Computed values

Formula, Symmetry, System, Functional, Remark, Result, experiment
AlB2-type yttrium diboride, -, -, GGA-PBEsol, -, basal-plane ρλ 10.19 10⁻¹⁶ Ω m²; ρλ figure of merit for c-axis transport 14.18 10⁻¹⁶ Ω m², -
2H-gallium phosphide, -, -, GGA-PBEsol, -, lowest zone-centre optic mode frequency (negative when imaginary) 74.13 cm^-1, -
zinc-blende beryllium selenide, -, -, PET-OMAD-S (machine-learned potential), -, longitudinal sound velocity vl (polycrystalline) 5.772 km/s; S-wave velocity of the polycrystalline material 3.442 km/s; elastic Debye temperature θD 442.1 K, -
cubic LaPb₃, Pm-3m, -, GGA-PBEsol, -, a-axis length 4.881 angstrom; mass density 10.86 g/cm^3; mean distance to the closest neighbouring atom 3.451 angstrom; average distance between Pb and its 12 nearest neighbours 3.451 angstrom, a = 4.89 Å (L1_2)
trigonal MgSe₂Zn, P3m1, under biaxial strain of -1% in the (0001) plane, DFT-LDA, -, electron effective mass m* 0.13 m0, -
BN, F-43m, at 12 GPa, GGA-PBEsol, -, mean phonon thermal conductivity κph at a temperature of 300 K 1044 W/mK; directionally averaged lattice thermal conductivity at room temperature without isotope scattering 2142 W/mK, "BN (zincblende, F-43m) at ambient pressure: thermal conductivity 7.6 W/(cm K) (298 K)"
tetragonal CdAs₂ (cadmium diarsenide), I4₁22, -, HSE06@PBE, -, calculated band gap 0.91 eV, "band gap 1.0 eV (approximate value, crystalline)"
TaAs, P-6m2, -, GGA-PBEsol, -, "density of states within about 0.2 eV of the Fermi energy 0.140 states/eV per atom; intraband plasma frequency ωp (isotropic average) 1.845 eV; ħω_p,c 2.294 eV; direction-averaged ρλ 64.44 10⁻¹⁶ Ω m²; basal-plane ρλ 79.52 10⁻¹⁶ Ω m²; ρλ figure of merit for c-axis transport 46.73 10⁻¹⁶ Ω m²", -
CuAl, P63/mmc, -, r²SCAN, -, phonon-induced electrical resistivity parallel to the basal plane at room temperature 8.936 μΩ-cm; phonon-induced electrical resistivity in the c direction at room temperature 8.999 μΩ-cm; electron-phonon mass enhancement parameter λ 0.370; electron MFP at room temperature 12.80 nm, "CuAl (C2/m): resistivity 11.4 μΩ cm, resistivity 8.7 μΩ cm (295 K)"
B1 hafnium nitride, -, under biaxial strain of +3% in the (001) plane, GGA-PBEsol, -, mass density 13.35 g/cm^3; mean distance to the closest neighbouring atom 2.227 angstrom; shortest center-to-vertex distance in the N coordination polyhedron 2.227 angstrom; maximum distance from N to its first-shell neighbors 2.318 angstrom; perpendicular strain ε⊥ along the (001) normal -1.040 %, "unstrained HfN (cubic, Fm-3m): density 13.84 g/cm³ (theoretical)"
B2 TiRu, Pm-3m, +1% biaxial strain in the (001) plane, GGA-PBEsol, -, mass density 8.630 g/cm^3; mean distance to the closest neighbouring atom 2.650 angstrom; shortest center-to-vertex distance in the Ti coordination polyhedron 2.650 angstrom; maximum distance from Ti to its first-shell neighbors 2.650 angstrom; perpendicular strain ε⊥ along the (001) normal -0.587 %, -
rhombohedral CaMgO₂, R-3m, -, GGA-PBEsol, without LO-TO splitting, highest optical phonon frequency at Γ 511 cm^-1, -